Formula  Space group  System  Functional  Remark  Result  observed
copper aluminate spinel  -  uniaxial [001] strain of -0.5%  GGA-PBEsol  -  volume per atom 9.4 A^3/atom  unstrained CuAl2O4 (Fd-3m): volume 9.40 Å³/atom (diffraction)
CsBiSSe  R3m  -  GGA-PBEsol  -  elastic-constant Debye temperature T_D 195.0 K  -
Cs2CuSbCl6  Fm-3m  -  GAM  -  enthalpy of formation -1.30 eV per atom  -
scandium niobium nitride (ScNbN₂)  P3̄m1  -  BLYP  doubtful: it includes the strain energy of another functional's geometry  total-energy difference E − E(ordered P63/mmc) 169.9 meV/atom  -
cobalt platinum fluoride (CoPtF₆)  R3̄  -  B3LYP  -  maximum atom-resolved spin moment 2.736 Bohr magnetons  -
intermetallic Y₃Co₃Sn  Cmcm  -  GGA-PBEsol  -  volume per atom 19.2 A^3/atom  -
strontium scandium oxide (Sr₂Sc₂O₅)  P4/mmm  uniaxial [100] strain of -2%  SCAN+rVV10  -  E(ε) − E(0) 0.643 meV/atom; uniaxial normal stress (compression negative) -0.747 GPa  -
Mo₂V₂FeCoGa₂  P4̄m2  -  PET-OMat-S (machine-learned potential)  -  volume per atom 13.6 A^3/atom  -